With r2SCAN, we obtain for a 2D form of GaInSe2 (remark: doubtful) an ionization potential of 6.29 eV.
Calculations on the (11-20) surface of Ga2PAs (P3m1) (3.9 Å film) with HSE06@PBE yield an EA of 3.51 eV.
Calculations on a 2D form of BiSb3S3Te3 with r2SCAN (remark: doubtful) yield an ionization potential of 5.53 eV.
Calculations on RuIr (P4/mmm) with PET-OMAD-S (machine-learned potential) yield a VRH shear modulus G of 255.0 GPa, a polycrystalline Young's modulus (Hill) of 613.8 GPa, a mixing enthalpy (reference states: Ir and Ru, both in space group Fm-3m) of -62.77 meV/atom, a Poisson's ratio ν_H in the Hill approximation of 0.203, a polycrystalline longitudinal elastic wave velocity v_l of 6.206 km/s and a S-wave velocity of the polycrystalline material of 3.787 km/s.
Calculations on monoclinic PtSnTiSe6 (Cm) with PBE+D3(BJ) (remark: doubtful: the gap is so narrow that the bands may be crossed or inverted) yield a calculated lowest direct bandgap of 0.180 eV.
With PBEsol, we obtain for a Pb-for-In substitution (site 5 of 5) in rhombohedral In5As3Sb2 (R3m) (6.67% Pb) a unit cell dimension a of 4.465 Å, a unit cell dimension c of 54.22 Å, an average of the 4 shortest interatomic distances from the doping site of 2.798 Å and a ΔV/V (per-atom volumes) of 1.342 %.
With r²SCAN+rVV10, we obtain for monoclinic BiSbTe3 (P2/m) (remark: doubtful: it includes the strain energy of another functional's geometry) an enthalpy of formation of -0.19 eV atom⁻¹.
Calculations on a (100)-oriented surface of orthorhombic NiIrSi2 (Pmn21) (5.2 Å film) with LDA yield a WF of 4.89 eV.
With PBE, we obtain for trigonal InCuO2 (P3m1) a near-Fermi-level density of states (DOS, window half-width ≈ 0.2 eV) of 0.450 states/eV per atom and an average band velocity magnitude at E_F of 1.859 10⁵ m/s.
Calculations on rhombohedral TaLi2PO6 (R3) with AM05 yield a calculated widest band gap in the vicinity of the Fermi level of 3.671 eV and a calculated highest occupied to lowest unoccupied eigenvalue gap of 3.671 eV.
Calculations on monoclinic Ga2InSe2S (Cm) with PBE+D3(BJ) yield an atomic volume of 25.1 Å³ per atom.
Calculations on hexagonal Os3LuB2 (P6/mmm) with PBE yield a near-Fermi-level density of states (DOS, window half-width ≈ 0.4 eV) of 0.575 states/eV per atom.
Calculations on a sheet of 3R-WS2 (R3m) (3 layers) with PBE (remark: doubtful) yield an ionization potential of 5.02 eV. Experimentally, WS2 (R3m) has an ionisation energy of 5.74 eV (film, 1 layer).
With RPBE, we obtain for the (11-20) surface of ZnSiN2 (P3m1) (9.2 Å film) an ionization potential of 4.83 eV.
With rev-vdW-DF2, we obtain for Mo substituting for V in Zr3VC4 (Pm-3m) (1 in 4) a near-Fermi-level density of states (DOS, window half-width ≈ 0.4 eV) of 0.393 states/eV per atom.
With rSCAN, we obtain for a (010)-oriented surface of monoclinic MoWSi4 (P21/m) (9.0 Å film) a WF of 4.34 eV.
With LAK, we obtain for a neutral W vacancy in WMoSe3Te (P3m1) (24-atom cell, from the pure elements) (remark: doubtful: it includes the strain energy of another functional's geometry) an energy of formation of 4.59 eV.
With PET-OMat-S (machine-learned potential), we obtain for hexagonal Al2CuIr (P63mc) (remark: without LO-TO splitting) an ω_max(Γ) of 380 cm⁻¹.
Calculations on rhombohedral ZnCdLi2P2 (R3m) with PW91 yield a calculated widest band gap in the vicinity of the Fermi level of 0.883 eV and a calculated highest occupied to lowest unoccupied eigenvalue gap of 0.883 eV.
Calculations on A15 Cr3Si with PBEsol yield a unit cell dimension a of 4.465 Å. When it is measured, a = 4.56 Å (cubic).
Calculations on Zr2Ti3MoN6 (Cm) with PBEsol yield a density of 6.819 g/cm3, an average distance from each atom to its closest neighbor of 2.113 Å, a unit cell dimension a of 13.45 Å, a b lattice parameter of 3.055 Å, a unit cell dimension c of 6.161 Å and a conventional-cell β of 103.3 °.
Calculations on the (11-20) surface of GaAlSb2 (R3m) (6.6 Å film) with SevenNet-l3i5 (machine-learned potential) yield a specific surface energy of 0.42 J m-2.
Calculations on the (11-20) surface of LiAgCl2 (R3m) (6.0 Å film) with PBEsol yield a calculated lowest direct bandgap of 2.955 eV.
With LDA, we obtain for a 2D form of monoclinic Nb2LiNaBr12 (Pc) (1 layer) an ionization potential of 6.74 eV.